Na2H2OTe [Pm], -1% uniaxial strain along [010] / PBEsol / volume 17.6 Å³ per atom
cubic Al2V3N [P4132], +3% (001) biaxial strain / MACE-MPA-0 (machine-learned potential) / volume 12.7 Å³ per atom
orthorhombic Ni2GeSi [Pmc21], +2% (010) biaxial strain / PBEsol / volume 12.7 Å³ per atom
hexagonal WO3 [P6/mmm] / PBEsol / volume 15.1 Å³ per atom [experiment: volume = 14.99 Å³/atom (diffraction)]
cubic NbTiLaKO6 [F-43m] / PBEsol / volume 12.3 Å³ per atom
triclinic W2NiLi2O8 [P-1], -0.5% (010) biaxial strain / MACE-MPA-0 (machine-learned potential) / volume 11.0 Å³ per atom [experiment: unstrained W2NiLi2O8 (P-1): volume = 10.34 Å³/atom (diffraction)]
tetragonal CuRuNb2 [P4/mmm] / r2SCAN / volume 15.4 Å³ per atom
tetragonal Cd2TeSe [P-4m2], -1.5% (001) biaxial strain / bond-order (force field) / volume 30.2 Å³ per atom
orthorhombic AlAgTe2 [Amm2], at p = 1 GPa / LDA / volume 25.3 Å³ per atom [experiment: AlAgTe2 (I-42d) at ambient pressure: volume = 29.31 Å³/atom (diffraction)]
orthorhombic Nb3Hf4 [Imm2] / PBE / volume 20.7 Å³ per atom
trigonal Ga5InP5Sb [P3m1] / MACE-MPA-0 (machine-learned potential) / volume 23.3 Å³ per atom
orthorhombic HFeS2 [Cmcm], at p = 3 GPa / PBEsol (remark: doubtful) / volume 13.0 Å³ per atom